1. TaNbGe (space group Fmmm, No. 69): r2SCAN+D3(BJ)+SOC density of states within about 0.2 eV of the Fermi energy 0.557 states/eV per atom
2. GaAlO₃ (space group R3m, No. 160): rev-vdW-DF2 calculated band-gap energy 1.93 eV [observed: GaAlO3 (alloy, R-3c): band gap = 6.45 eV (film, XPS energy-loss onset)]
3. Sr2STe (space group R3m): HSE calculated direct band gap 2.978 eV
4. InAl₂GaAsSb₃ (space group Pm, No. 6): r2SCAN+D3(BJ) average volume per atom 28.5 Å³/atom
5. BaCaO₄ (space group Cmmm, No. 65): AFQMC cohesion energy 4.435 eV atom⁻¹
6. Mg₃BN₃ (magnesium boronitride) (space group P4/mmm, No. 123): DD-r2SCANH calculated direct band gap 2.153 eV
7. MoN₂ (molybdenum dinitride) (space group P6₄22, No. 181): MACE-MPA-0 (machine-learned potential) formation energy from the elements -0.01 eV atom⁻¹
8. TiAl3-type Pd₃In, under 7.5 GPa: r²SCAN (remark: without LO-TO splitting) highest optical phonon frequency at Γ 221 cm^-1
9. Sc3AlPb (space group Pm-3m): GGA-PBEsol average volume per atom 25.9 Å³/atom
10. Ti₂V₃Pd (space group R3̄m, No. 166): HSE calculated band-gap energy 0.00 eV
11. HfW₂C₃ (space group P3̄m1, No. 164), lattice fixed to that of HfNb₂C₃: vdW-DF2 density of states within about 0.2 eV of the Fermi energy 0.502 states/eV per atom
12. In₃AlN₃As (space group Pmm2, No. 25): GGA-PBEsol lowest ω_opt(Γ) (< 0 if imaginary) 63.72 cm^-1
13. B5N4P (space group I-4): LDA average volume per atom 6.8 Å³/atom
14. PbLa₂SnO₆ (space group R3, No. 146): HSEsol+SOC calculated band-gap energy 3.57 eV
15. YAsO₂S (space group P3m1, No. 156): r2SCAN+rVV10 CBM effective mass 0.58 m_0
16. Tl2HfBr6 (space group C2/m): GGA-PBEsol hole effective mass mh* harmonically averaged over directions 1.307 m_0